compound & space group & case & functional & remark & calculated smallest valence-to-conduction band separation at the same k-point [eV] & experiment \\
\hline
orthorhombic LaGaO3 & Pnma & on the r2SCAN structure & an optimally tuned hybrid with spin-orbit coupling & - & 6.05 & band gap 4.4 eV \\
zinc-blende cadmium selenide & F-43m & - & OFR2 & - & 0.74 & band gap 1.7 eV (sphalerite, 300 K, direct) \\
rubidium copper vanadium sulfide (Rb$_2$CuVS$_4$) & Fddd & on the r2SCAN+rVV10 structure & DD-r²SCANH with spin-orbit coupling & - & 3.26 & - \\
Ba3MgSb2O9 & P63/mmc & - & r²SCAN+D4 & - & 3.86 & - \\
Na2O & Fm-3m & - & PBE0 & - & 4.18 & - \\
fluorite-type mercuric fluoride & - & - & revTPSS & - & 1.06 & - \\
KTP-type thallium titanyl phosphate & - & - & r²SCAN+D4 & - & 3.10 & - \\
potassium tetrasilicate & P6$_3$/m & - & DFT-HSE06 & - & 6.97 & - \\
Ag7PbP3S12 & P21/c & - & vdW-DF3-opt2 & - & 1.56 & - \\
olivine Tm$_2$ZnS$_4$ & - & on the r2SCAN structure & G0W0 from PBE & 4f levels left out & 3.80 & band gap 3.6 eV (olivine type) \\
Ba1 I4 O12 Pd1 & P1 & on the r2SCAN structure & r²SCANh & - & 3.42 & band gap 1.97 eV (UV-vis diffuse reflectance) \\
K2NiF4-type Ba$_2$ZrS$_4$ & - & - & DFT (LDA) & - & 0.47 & - \\